| Formula | Space group | Case | Functional | Volume [Å³ per atom] | experiment |
|---|---|---|---|---|---|
| YLu5O9 | P31m | - | HSE06 | 12.9 | - |
| ordered Mg0.25Cd0.75Se0.75Te0.25 | P3m1 | - | MACE-MPA-0 (machine-learned potential) | 31.1 | - |
| Bi2O2Se | I4/mmm | - | MS2 | 18.2 | volume = 18.49 Å³/atom (diffraction) |
| Cu3AgPt | R3m | - | HSE06 | 13.9 | - |
| ordered TiRh2Si0.5Ge0.5 | Cmmm | +0.75% (001) biaxial strain | HISS | 13.7 | - |
| Sn2GeSe3 | Cm | - | HSE03 | 26.4 | - |
| Ba4Sc4As3P | I4mm | - | GGA-PBEsol | 31.5 | - |
| Sc4Sb3S | Cmmm | - | LDA | 21.9 | - |
| Rb2Au2SeTe | Amm2 | - | r²SCAN | 35.9 | - |
| Al4Mo | R-3m | - | MS1 | 16.1 | - |
| hexagonal Li3P | P63/mmc | - | PBEsol+D3(BJ) | 13.7 | volume = 14.63 Å³/atom (167 K, diffraction) |
| Cu2AgNi | I-4m2 | - | HSE06 | 13.0 | - |
| ZnHg2SnTe4 | Pmm2 | - | r²SCAN | 35.7 | - |
| CaIr2SiGe | I4mm | +1% biaxial strain in the (100) plane | HSE06 | 17.4 | - |
| ordered Hf2.5Zr0.5As4 | I-4 | - | GGA-PBEsol | 18.5 | - |
| Nb2WC3 | Cm | - | GGA-PBEsol | 11.0 | - |